compound & symmetry & system & functional & remark & result & experiment \\
\hline
ordered Cd$_{0.5}$Zn$_{0.5}$Sb$_2$ & P2$_1$/c & - & r²SCAN+rVV10 & - & bulk elastic modulus 43 GPa & - \\
Cu$_3$Hf & Pmmn & - & DFT-r2SCAN & - & cell volume per atom 13.9 Å³ per atom & - \\
CuLaZn$_{12}$ & Fm$\bar{3}$c & - & DFT-r2SCAN & - & magnetic moment per atom 0.00 Bohr magnetons per atom & - \\
Bi$_2$GeTe$_4$ & R$\bar{3}$m & - & optB88-vdW & - & cell volume per atom 33.3 Å³ per atom & volume = 29.61 Å³/atom (diffraction) \\
AlAsTeZn & R3m & - & r²SCAN+rVV10 & - & bulk elastic modulus 64 GPa & - \\
InPS$_3$Zn$_3$ & R3m & - & DFT-HSE06 & - & computed direct gap E$_g$^dir 2.38 eV; computed E$_{gap}$ with SO coupling 2.37 eV & - \\
HgK & P$\bar{1}$ & - & DFT-r2SCAN & - & magnetic moment per atom 0.00 Bohr magnetons per atom & - \\
I$_4$OW & I4/m & - & DFT-r2SCAN & - & formation energy per atom -0.65 eV atom⁻¹ & - \\
Sb$_2$Se & P$\bar{3}$m1 & - & r²SCAN+D4 & - & cell volume per atom 29.2 Å³ per atom & - \\
Al$_3$Ni$_4$Si$_5$ & P$\bar{4}$3m & - & DFT-r2SCAN & - & reflectance contrast between polarisations at 633 nm 0 points; mean interband contribution to Im ε between 800 and 2500 nm 11.6; spectrally averaged (700–1350 nm) volume-normalised absorption of a small nanosphere in water 14.1 μm² per μm³; spectrally averaged (400–700 nm) volume-normalised absorption of a small nanosphere in water 11.1 μm² per μm³ & - \\
Ge$_2$NiO$_7$Si & P1 & - & DFT-PBEsol & - & formation energy per atom -1.78 eV atom⁻¹ & - \\
GaGeIr$_2$ & Pmn2$_1$ & gap: HSE06 & Meep, on PBEsol & - & mask-induced best-focus difference between two pitches 5.7 nm; dense L/S contrast of the mask 96.1 % & - \\
Ca$_5$GeSnTe$_3$ & Amm2 & - & r²SCAN, from the Fermi surface & - & directionally averaged Drude plasma energy 1.46 eV & - \\
ScHfInN & P-3m1 & - & DFT-PBEsol & - & bulk elastic modulus 128 GPa & - \\
Al$_3$HgNi$_2$ & R$\bar{3}$m & - & DFT-r2SCAN & - & bulk elastic modulus 114 GPa & - \\
Ca$_2$Na & P$\bar{3}$m1 & - & DFT-r2SCAN & the magnetic order is undecided & magnetic moment per atom 0.05 Bohr magnetons per atom & - \\
CaCu2Ga & P63/mmc & - & DFT-r2SCAN & - & magnetic moment per atom 0.00 Bohr magnetons per atom & - \\
AuP$_3$Si$_2$(13$\bar{3}$) surface & Cc & - & DFT-r2SCAN & - & E$_{surf}$ 0.66 J/m² & - \\
As$_3$Ge$_4$Os$_3$ & Im$\bar{3}$m & - & r²SCAN+rVV10 & - & bulk elastic modulus 182 GPa & - \\
S$_4$Tm$_3$ & I4/mmm & - & r²SCAN+rVV10 & 4f moments left out & magnetic moment per atom 0.00 Bohr magnetons per atom & - \\
BiPdSe$_3$Y$_4$ & R3m & - & r²SCAN+rVV10 & - & width of the hyperbolic energy window 0.00 eV; C* 4; CIELAB L* 65; CIELAB a* 0.00; CIELAB b* 4; smallest principal plasma frequency ħω_p 2.14 eV & - \\
(C$_2$H$_6$)(CH$_4$)(HCl)$_2$(PBrF$_2$) & P1 & - & r²SCAN+rVV10 & - & formation energy per atom -0.59 eV atom⁻¹ & - \\
KP3 & P1 & - & LAK & - & formation energy per atom -0.43 eV atom⁻¹ & - \\
CuFSe & P$\bar{1}$ & wavelength: 633, thickness: 10 & DFT-r2SCAN & - & CIELAB b* 8; C* 11; solar absorption efficiency of a flat surface 61 %; visible light transmission (VLT) at 10 nm film thickness 71 %; width of the hyperbolic energy window 0.00 eV; reflectance contrast between polarisations at 633 nm 33 points & - \\